GaAl5N6 in Cm, neutral Ga-on-Al antisite (site 1 of 5), 36-atom cell by HSE06@PBE -> calculated widest gap near the Fermi level 5.172 eV, calculated gap between filled and empty levels 5.172 eV
SnGeO2 in P4/nmm, #129, F_O (next to 4 Ge), 1 of 16 replaced by DFT (r2SCAN) -> calculated widest gap near the Fermi level 1.037 eV, calculated gap between filled and empty levels 0.000 eV
delafossite CuLaO2 in R-3m, #166 by DFT (r2SCAN) -> calculated widest gap near the Fermi level 2.777 eV, calculated gap between filled and empty levels 2.777 eV
15R-SiC, N_C (site 4 of 5), with 20% nitrogen by DFT (PBEsol) -> calculated widest gap near the Fermi level 0.982 eV, calculated gap between filled and empty levels 0.000 eV; vs experiment: undoped SiC (15R, R3m): band gap 3.0 eV (indirect)
SnGeSiN4 in P21/m, #11, B_Ge, with 25% boron by HSEsol -> calculated widest gap near the Fermi level 1.919 eV, calculated gap between filled and empty levels 0.670 eV, net spin moment of the cell 1 μB, largest spin moment on one atom 0.402 μB
ZnMgF4 in Cmmm, #65, Ga_Zn, 1-in-4 doping, with -2% equibiaxial strain parallel to (001), a {001} plane of the underlying tetragonal lattice by mBJ -> calculated widest gap near the Fermi level 5.796 eV, calculated gap between filled and empty levels 0.000 eV
Al4TeSeS2 in P3m1, #156, Zn_Al (site 4 of 4), with 25% zinc by r²SCAN+rVV10 -> calculated widest gap near the Fermi level 0.389 eV, calculated gap between filled and empty levels 0.000 eV
WMoTe2Se2 in P3m1, #156 by rev-vdW-DF2 -> calculated widest gap near the Fermi level 0.695 eV, calculated gap between filled and empty levels 0.695 eV
Mo4Se3Te5 in Cm, #8, As_Te (site 3 of 5), with 5% arsenic by DFT (r2SCAN) -> calculated widest gap near the Fermi level 0.505 eV, calculated gap between filled and empty levels 0.000 eV
ZnMgO2 in R-3m, #166 by DFT (PBEsol) -> calculated widest gap near the Fermi level 2.548 eV, calculated gap between filled and empty levels 2.548 eV; vs experiment: Mg0.5Zn0.5O (alloy): band gap 4.5 eV (film)
In2MnO4 in I41/amd, #141, Br_O, 1 of 16 replaced by DFT (r2SCAN) -> calculated widest gap near the Fermi level 0.786 eV, calculated gap between filled and empty levels 0.000 eV
AlMg2N2I in I-4m2, #119 by SCAN -> calculated widest gap near the Fermi level 2.489 eV, calculated gap between filled and empty levels 2.489 eV
MoWO6 in P4/n, #85 by SCAN -> calculated widest gap near the Fermi level 1.118 eV, calculated gap between filled and empty levels 1.118 eV
Zn2Cd2S3Se in P3m1, #156, S_Se^0, periodic cell with 32 atoms by HSE06@PBE -> calculated widest gap near the Fermi level 1.890 eV, calculated gap between filled and empty levels 1.890 eV
AlGa2InO6 in R3, #146, Ge_Al, 1 of 4 replaced by PBEsol+D3(BJ) -> calculated widest gap near the Fermi level 2.243 eV, calculated gap between filled and empty levels 0.000 eV
Sn3SiO8 in R-3, #148, H_i^0, periodic cell with 24 atoms by mBJ -> calculated widest gap near the Fermi level 2.691 eV, calculated gap between filled and empty levels 0.000 eV
brookite TiO2 in Pbca, #61, Sb_Ti, 1 of 16 replaced by DFT (r2SCAN) (remark: doubtful: the moment doesn't fit the electron count, so bands are partly filled on this k-mesh) -> calculated widest gap near the Fermi level 2.714 eV, calculated gap between filled and empty levels 0.000 eV; vs experiment: undoped TiO2 (brookite, Pbca): band gap 3.2 eV (direct)
TiZr2HfO8 in Cmmm, #65 by DFT (LDA) -> calculated widest gap near the Fermi level 2.497 eV, calculated gap between filled and empty levels 2.497 eV
cubic ZrBaO3, Sn_Zr, 1 of 8 replaced by HSE06@PBE -> calculated widest gap near the Fermi level 5.171 eV, calculated gap between filled and empty levels 5.171 eV; vs experiment: undoped ZrBaO3 (cubic perovskite, Pm-3m): band gap 4.8 eV (powder, UV-visible spectroscopy)
In2SbAs in P-4m2, #115, (001) biaxial strain, ε∥ = +2% by HSEsol (remark: doubtful: the step to a band edge, which was taken from another method's bands, may not hold here) -> calculated widest gap near the Fermi level 0.286 eV, calculated gap between filled and empty levels 0.286 eV; vs experiment: InAs0.50Sb0.50 (alloy, zinc blende, F-43m): band gap 0.11 eV (film, 5 K, magneto-infrared transmission)
Zn5HgSe6 in Pm, #6 by HSE06@PBE -> calculated widest gap near the Fermi level 1.556 eV, calculated gap between filled and empty levels 1.556 eV
α-quartz BeF2 in P3121, #152 by DFT (PBEsol) -> calculated widest gap near the Fermi level 8.304 eV, calculated gap between filled and empty levels 8.304 eV
GeSi4C5 in I-4, #82 by optB88-vdW -> calculated widest gap near the Fermi level 1.643 eV, calculated gap between filled and empty levels 1.643 eV
manganochromite (Cr2MnO4), Va_Mn^0, periodic cell with 28 atoms by DFT (r2SCAN) (remark: doubtful: the moment doesn't fit the electron count, so bands are partly filled on this k-mesh) -> calculated widest gap near the Fermi level 1.718 eV, calculated gap between filled and empty levels 0.000 eV; vs experiment: undoped Cr2MnO4 (Fd-3m): band gap 2.5 eV (single crystal, 10 K, optical conductivity onset from reflectivity)